Computed values

1. NdRuSi3 (neodymium ruthenium silicide) [I4mm]: GGA-PBEsol atomic volume 17.0 Å³/atom
2. rhombohedral LaFeO3 [R-3c], at 7.5 GPa: GGA-PBEsol (remark: doubtful) atomic volume 10.7 Å³/atom [experiment: LaFeO3 (Pnma) at ambient pressure: volume 12.11 Å³/atom (diffraction)]
3. TaNbRu4Pt2 [I4/mmm]: HISS atomic volume 14.4 Å³/atom
4. Ti2CrMo3 intermetallic [R-3m]: MACE-MPA-0 (machine-learned potential) atomic volume 15.9 Å³/atom
5. LiClF4 [I-4]: r2SCAN meta-GGA atomic volume 14.4 Å³/atom
6. half-Heusler TiCoAs [F-43m], at 12 GPa: SCAN atomic volume 13.4 Å³/atom
7. Ag2Cu intermetallic [P4/mmm]: MACE-MPA-0 (machine-learned potential) atomic volume 16.1 Å³/atom
8. Ga5AlN2P4 [P3m1]: PET-OMat-S (machine-learned potential) atomic volume 17.7 Å³/atom
9. Ti6AuPd [Pm-3]: DFT-LDA atomic volume 15.4 Å³/atom
10. Te2Se [R3m]: DFT-LDA atomic volume 29.3 Å³/atom
11. wurtz-kesterite Ag2ZnSiS4, (010) plane strained biaxially by +3%: r2SCAN meta-GGA atomic volume 21.4 Å³/atom
12. TiPd7 [I4/mmm], +2.4% biaxial strain in the (100) plane: HSE06 hybrid DFT atomic volume 15.1 Å³/atom
13. ordered In0.25Ga0.75Sb [P3m1]: PET-MAD-S 1.6 (machine-learned potential) atomic volume 30.4 Å³/atom
14. NbP (niobium phosphide) [Cmcm]: HSEsol atomic volume 14.8 Å³/atom
15. AgHgInSe3 (silver mercury indium selenide) [Cm]: PET-OMat-S (machine-learned potential) atomic volume 29.6 Å³/atom
16. Zn3S2Se [R3m]: HSE06 hybrid DFT atomic volume 21.0 Å³/atom